NaCl-type thorium monoantimonide by r²SCAN → volume 32.4 Å³/atom; vs experimental value: volume 31.52 Å³/atom (diffraction)
CaNi₂Ge₂ [I4/mmm] by r²SCAN → volume 16.4 Å³/atom